Simulation summary

GGA-PBE run on SrCo2As2 [I4/mmm], neutral As vacancy (V_As), 25-site supercell, all Δμ = 0 relative to the elemental phases (remark: doubtful: it includes the strain energy of another functional's geometry) finished: energy of formation = 2.70 eV
LDA run on MoPt [Pmma] finished: a-axis lattice constant = 4.437 Å, b-axis lattice constant = 2.708 Å, c-axis lattice parameter = 4.895 Å, density = 16.44 g/cm3, average nearest-neighbour interatomic distance = 2.708 Å, shortest interatomic distance = 2.708 Å [experiment: a = 4.475, b = 2.729, c = 4.914 Å (on the paper's own axes); MoPt (phase not stated): density = 15.7 g/cm³ (approximate)]
GGA-PBEsol run on In3PSb2 (010) surface [Imm2], film 6.7 angstroms in thickness finished: average nearest-neighbour interatomic distance = 2.656 Å, vertical distance between the film's topmost and bottommost nuclei = 5.029 Å, shortest interatomic distance = 2.567 Å
PBE+D3(BJ) run on MgAl2S4 [R-3m] finished: electron effective mass m* = 0.47 m₀
MACE-MPA-0 (machine-learned potential) run on GeSi2N4 [Pm], neutral Ge vacancy (V_Ge) (site 2 of 2), 28-site supercell, all Δμ = 0 relative to the elemental phases finished: energy of formation = 9.21 eV
GGA-PBE run on Sr2CuO3 [Immm], (100) surface, 5.3 Å film finished: vacuum work function = 3.40 eV
GGA-PBE run on GaAl4P5 (100) surface [I-4m2], film 3.9 angstroms in thickness finished: IP = 5.96 eV
PBEsol+U run on BaSrTi2O6 (BST50) [Cm] (remark: doubtful) finished: cell volume per atom = 12.4 A^3/atom
GGA-PBEsol run on Nb2WMo3 (010) surface [Cmm2], film 4.5 angstroms in thickness finished: average nearest-neighbour interatomic distance = 2.565 Å, vertical distance between the film's topmost and bottommost nuclei = 2.363 Å, shortest interatomic distance = 2.451 Å
GGA-PBEsol run on GaAl [Pm], Ge at the Al position (Ge_Al) (next to 8 Al and 4 Ga), sublattice concentration 1/16 finished: substitution energy = 0.24 eV
GGA-PBE run on B35 iron germanide (10-10) surface, film 5.7 angstroms in thickness finished: surface energy per unit area = 1.48 J/m^2
PBEsol+D3 run on Hg2Al3InTe8 [C2] finished: hole conductivity effective mass (directional harmonic mean) = 0.207 m₀, E_mix (ref. HgAl2Te4 and HgIn2Te4, both I-4) = 5.411 meV/atom
revPBE run on MgAg2La [Fm-3m] finished: calculated Eg = 0.00 eV
GGA-PBEsol run on GaAlBi2 [P3m1] finished: cell volume per atom = 31.8 A^3/atom
LDA run on HfZr2N3 (10-10) surface [P-3m1], film 11.0 angstroms in thickness finished: vacuum work function = 4.00 eV
GGA-PBE run on YScGaN3 [P3m1], S at the N position (S_N) (next to 3 Ga and 3 Y), -3% (0001) epitaxial strain, dopant fraction 1/12 finished: a-axis lattice constant = 3.170 Å, c-axis lattice parameter = 8.120 Å, ⟨d⟩ from the doped site to its 6 NNs = 2.444 Å, per-atom volume change ΔV/V0 = 3.006 %
HSE06@PBE run on sinoite (disilicon dinitride oxide), (110) slab, film 9.4 angstroms in thickness finished: calculated Eg = 5.17 eV
GGA-PBE run on K5Cl4Br [R-3m], (11-20) surface, 4.6 Å film finished: average nearest-neighbour interatomic distance = 3.017 Å, vertical distance between the film's topmost and bottommost nuclei = 2.555 Å, shortest interatomic distance = 2.998 Å
revPBE+D3(BJ) run on rock-salt cadmium(II) oxide (001) surface, film 11.6 angstroms in thickness finished: average DOS within approximately ±0.2 eV of the Fermi level = 0.043 states/eV per atom
GGA-PBEsol run on Nb2W (001) surface [Fmmm], film 20.6 angstroms in thickness finished: vacuum work function = 4.57 eV
LDA run on TlGaTe2 (thallium gallium telluride) [I4/mcm], (100) slab, film 4.2 angstroms in thickness finished: IP = 5.35 eV
r²SCAN run on Al3PAs2 [Imm2], neutral Al vacancy (V_Al) (next to 2 As and 2 P), 30-site supercell, all Δμ = 0 relative to the elemental phases finished: energy of formation = 5.03 eV
r²SCAN run on TiMoSi4 (001) surface [P2/c], film 8.9 angstroms in thickness finished: average DOS within approximately ±0.2 eV of the Fermi level = 0.524 states/eV per atom
HSE run on GaAl4P3Sb2 [R3m] finished: calculated Eg = 0.54 eV
GGA-PBEsol run on Li2Fe2CS [P4mm], neutral Fe vacancy (V_Fe), 24-site supercell finished: mean outward relaxation of the nearest neighbours around the defect = 0.042 Å, greatest distance moved by any host atom = 0.448 Å
MACE-MPA-0 (machine-learned potential) run on Co3NiFe4 [Im-3m], Zn at the Ni position (Zn_Ni), sublattice concentration 1/4 finished: substitution energy = 0.43 eV
GGA-PBEsol run on 4H-Ge [P63/mmc], (0001) surface, 6.7 Å film, hydrogen-capped finished: electron affinity χ = 3.82 eV
PET-OMat-S (machine-learned potential) run on rock-salt mercuric telluride finished: cell volume per atom = 29.1 A^3/atom [experiment: HgTe (F-43m): volume = 33.70 Å³/atom (diffraction)]
r²SCAN run on cubic Laves phase LuAl2 [Fd-3m], neutral Al vacancy (V_Al), 24-site supercell finished: mean outward relaxation of the nearest neighbours around the defect = -0.050 Å, greatest distance moved by any host atom = 0.051 Å
GGA-PBEsol run on In2O3 [Pbcn], (100) surface, 4.0 Å film finished: calculated Eg = 0.98 eV [experiment: bulk In2O3 (Ia-3): band gap = 2.72 eV (single crystal, indirect, optical absorption)]
r2SCAN+rVV10 run on Zn4S3Se (010) surface [Cm], film 5.9 angstroms in thickness finished: calculated Eg = 2.72 eV
GGA-PBE run on MnNi2, slab cut parallel to the (110) plane, ~8 Å thick finished: calculated Eg = 0.00 eV